* GaSc<sub>2</sub>Al<sub>2</sub>N<sub>5</sub> in C2: r2SCAN meta-GGA volume 12.1 Å³ per atom
* Hf<sub>2</sub>MnFeRu<sub>4</sub> in I4/mmm: HSE06 hybrid DFT formation energy -0.52 eV per atom
* GaAl3As4 in P-43m, -1.5% biaxial strain in the (001) plane: PET-OMat-S+D3(BJ) (machine-learned potential) volume 22.5 Å³ per atom
* HfMnCoGe in F-43m: GAM volume 13.3 Å³ per atom
* PdSe<sub>2</sub> in P2<sub>1</sub>/c, -1% biaxial strain parallel to (001): DFT-LDA theoretical band gap 0.00 eV; vs observed: unstrained PdSe2 (layered pentagonal, Pbca): band gap = 0.5 eV (optical transmission and reflection)
* Y2ScInN4 in Cmmm, +2.4% biaxial strain in the (001) plane: PBE0 theoretical band gap 2.44 eV
* Pt<sub>2</sub>Cu<sub>3</sub> in R-3m, +1.2% biaxial strain parallel to (0001): SevenNet-l3i5 (machine-learned potential) lowest optical phonon at the zone centre (negative if imaginary) 49.69 cm⁻¹
* NaAg<sub>4</sub>Br<sub>5</sub> in I4/mmm, (001) plane strained biaxially by +1.6%, remaining dimensions unchanged: HSE06 hybrid DFT theoretical band gap 2.29 eV
* Ta<sub>2</sub>WMo in P4mm: r2SCAN meta-GGA resistivity times mean free path, ρλ (in the basal plane) 7.080 10⁻¹⁶ Ω m², resistivity times mean free path, ρλ (along c) 8.330 10⁻¹⁶ Ω m²
* RbTaO3 in Pm-3m: DFT (PBEsol) lowest optical phonon at the zone centre (negative if imaginary) -63.10 cm⁻¹
* LaYAg<sub>2</sub> in P4/mmm: DFT-LDA density of states within about 0.2 eV of the Fermi level 0.906 states/eV per atom, mean Fermi velocity 3.926 10⁵ m/s
* K3Na6As2P in Immm, -1.5% biaxial strain in the (010) plane: HSE06 hybrid DFT theoretical smallest direct gap 1.410 eV, energy relative to the unstrained cell 1.566 meV/atom, mean in-plane stress, positive in tension -0.700 GPa
* MgScGa<sub>2</sub> in P4/mmm: r2SCAN meta-GGA lowest optical phonon at the zone centre (negative if imaginary) 111.7 cm⁻¹
* Ba<sub>4</sub>Hf<sub>3</sub>PbO<sub>12</sub> in P4/mmm: MN12-SX theoretical band gap 2.01 eV
* Au in Fm-3m, +1.5% [111] uniaxial strain: HSE06 hybrid DFT volume 17.6 Å³ per atom; vs observed: unstrained Au (Fm-3m): volume = 16.96 Å³/atom (diffraction)
* TiPd<sub>4</sub> in I4/m: PBEsol+SOC density of states within about 0.2 eV of the Fermi level 1.006 states/eV per atom
* Mo2NiSi2 in P4/mbm: r2SCAN meta-GGA (remark: doubtful) phonon-limited resistivity at 300 K 93.1 μΩ cm
* RuRh<sub>4</sub>Co<sub>5</sub> in P4/mmm: DFT (PBEsol) (remark: doubtful: it relaxed to a cell whose proportions differ from the given one's by over 8%) volume 12.3 Å³ per atom
* CuSeO<sub>3</sub> in P2<sub>1</sub>/m: r2SCAN meta-GGA magnetic moment 0.18 μB per atom; vs observed: CuSeO3 (Pnma): saturation moment per atom = 0.14 μB (powder, magnetometry)
* LaAuGa6 in P4/mmm, -2% biaxial strain in the (100) plane: DFT-LDA density of states within about 0.2 eV of the Fermi level 0.263 states/eV per atom
* Y<sub>3</sub>Cd<sub>2</sub>Ag in P4/mmm: MS-PBEl volume 25.5 Å³ per atom
* ZnCu<sub>7</sub> in Fm-3m: MS2 density of states within about 0.2 eV of the Fermi level 0.310 states/eV per atom
* In2GaAlO6 in P-6m2: DFT (PBEsol) elastic constant C33 298.1 GPa, elastic constant C44 101.9 GPa, Poisson's ratio (Hill average) 0.311, longitudinal speed of sound in a polycrystal 6.965 km/s, transverse speed of sound in a polycrystal 3.647 km/s, elastic Debye temperature 541.9 K
* Ga<sub>2</sub>GeTe in I-42d: PET-MAD-S 1.6 (machine-learned potential) volume 26.4 Å³ per atom
* Se in Cmcm: r²SCAN+rVV10 theoretical band gap 0.89 eV; vs observed: Se (hexagonal, P3121): band gap = 1.75 eV (approximate value, optical)
* Sr<sub>3</sub>N<sub>2</sub> in C2/m: HSEsol theoretical smallest direct gap 1.785 eV
* Cu3Au-type VPt<sub>3</sub>, +2% [111] uniaxial strain: HSE06 hybrid DFT (remark: without LO-TO splitting) highest zone-center phonon 203 cm⁻¹
* SrPb<sub>2</sub>SnTe<sub>4</sub> in P4/mmm: MACE-MPA-0 (machine-learned potential) lowest optical phonon at the zone centre (negative if imaginary) -40.93 cm⁻¹
* scheelite-type LaAsO<sub>4</sub>: DFT (PBEsol) formation energy -2.43 eV per atom; vs observed: LaAsO4 (P21/c): formation enthalpy = -1556.9 kJ/mol (298 K)
* KOsF<sub>6</sub> in R-3m: PBEsol+SOC largest spin moment on one atom 2.021 μB, largest orbital moment on one atom, in size 0.145 μB
* Sr<sub>2</sub>Ta<sub>2</sub>O<sub>7</sub> in Cmcm, under 5 GPa: DFT (PBEsol) lowest optical phonon at the zone centre (negative if imaginary) -61.59 cm⁻¹, mean electronic relative permittivity 4.553, long-wavelength refractive index (mean over directions) 2.134
* ScSeH in P-6m2: r2SCAN meta-GGA formation energy -1.42 eV per atom